First-principles data

Calculations on Ta2TiZr2Sb in P4/mmm with the learned potential PET-MAD, at its own relaxed structure and not DFT's yield a volume V after geometry optimisation with a machine-learned force field of 20.15 Å^3/atom, a formation energy from a machine learning potential at its own optimized geometries of -0.159 eV atom⁻¹ and a ΔE_MLIP vs. competing phases (all phases MLIP-relaxed) of 225 meV atom⁻¹.
Calculations on VKCl6 in C2/c with r²SCAN+rVV10 yield a volume of 23.9 Å^3/atom.
Calculations on TlPd2Y in Fm-3m with r2SCAN yield a magnetic moment of 0.00 μB per atom.
Calculations on MoInS2 in P-6m2 with PBEsol yield an E_form of -0.67 eV atom⁻¹.
With r2SCAN, we obtain for Sn3BaLi in Pnma a volume of 29.0 Å^3/atom.
With DD-r²SCANH with spin-orbit coupling, we obtain for Ag2RbPS4 in I-42m a theoretical energy band gap of 2.79 eV.
With the Bethe-Salpeter equation (on r²SCAN's bands), we obtain for cubic ZrBaO3 an Eb^BSE (lowest singlet exciton) of 0.336 eV, a splitting between the lowest singlet and the lowest bright exciton of 19 meV, an offset above S1 of the lowest singlet exciton that is not optically dark of 19 meV, a total oscillator strength per unit volume of the lowest-energy bright exciton of 2.00 per nm³, an oscillator strength f of the lowest-energy bright exciton, maximized over light polarization of 2.0 per nm³ and a singlet–triplet exchange splitting of the lowest exciton of 24.4 meV.
Calculations on CdF2·2H2O in C2/m with r²SCAN+D4 yield an E_form of -1.53 eV atom⁻¹.
With r2SCAN, we obtain for LiIr2Al in Fm-3m an E_form of -0.59 eV atom⁻¹.
In experiments on SnCdO3 (R-3), the band gap is 3.07 eV (ilmenite). With HSE06, we obtain for ilmenite SnCdO3 in R-3 a theoretical energy band gap of 2.79 eV.
With anisotropic Eliashberg theory in PBEsol, we obtain for BeAu3Sr in P4mm a Tc (aniso. Eliashberg) of 1.1 K.
With r2SCAN, we obtain for RhTe2 in Fm-3m a magnetic moment of 0.00 μB per atom.
With r2SCAN, we obtain for Na4AlGe in P4/nmm an E_form of -0.11 eV atom⁻¹.
Calculations on BaCu3Te3 in P63/m with r2SCAN yield a current spin polarization (I_maj − I_min)/(I_maj + I_min) of 0.0 %, a lowest plasma frequency ωp along any direction of 1.83 eV, a largest plasma energy ħω_p along any direction of 2.64 eV, a resistivity × mean free path (ρλ) of 35.5 10⁻¹⁶ Ω m², a resistivity times electron mean free path along the axis where the product is smallest of 22.9 10⁻¹⁶ Ω m² and a ρ0λ along the worst transport axis of 48.9 10⁻¹⁶ Ω m².
With PBEsol, we obtain for Ga2Cu3Ca in Cmmm a calculated density of 6.59 g/cc and a DOS at the Fermi level of 0.40 per eV per atom.
Calculations on Ir2Pt3Al2P in P-42m with PBE yield a lowest plasma frequency ωp along any direction of 2.05 eV, a largest plasma energy ħω_p along any direction of 2.35 eV, a vF (rms) of 2.48 10⁵ m/s, a resistivity × mean free path (ρλ) of 26.8 10⁻¹⁶ Ω m², a resistivity times electron mean free path along the axis where the product is smallest of 25.5 10⁻¹⁶ Ω m² and a ρ0λ along the worst transport axis of 29.8 10⁻¹⁶ Ω m².
With phonons alone in PBEsol, at 300 K, we obtain for PdNaH3 in Pm-3m an electronic mean free path ℓ at T = 300 K of 59.2 nm.
With a fit to the RPA's screening (on r²SCAN's bands), we obtain for LiAlTe2O6 in P3m1 an inverse screening length μ of 1.36 Å⁻¹.
With PBE, we obtain for SnZnMg in F-43m a magnetic moment of 0.00 μB per atom.
Calculations on Al2MgTe2S2 in P-3m1 with r2SCAN yield an E_form of -1.05 eV atom⁻¹.
Calculations on TiK2Se2S in C2/c with r²SCAN+rVV10 yield a volume of 28.4 Å^3/atom.
Calculations on PdCa3 in Cmcm with PBEsol yield a volume of 30.2 Å^3/atom.
Experiment gives CdSe (P63mc) a volume of 28.05 Å³/atom (diffraction). Calculations on CdSe in Fm-3m with r²SCAN+rVV10 yield a volume of 22.6 Å^3/atom.
Calculations on Ir7Ru2C in P-3m1 with r2SCAN yield a calculated density of 19.54 g/cc, an energy relative to competing phases of 176 meV atom⁻¹, a crystal binding energy relative to isolated atoms of 6.87 eV atom⁻¹ and a DOS at the Fermi level of 0.90 per eV per atom.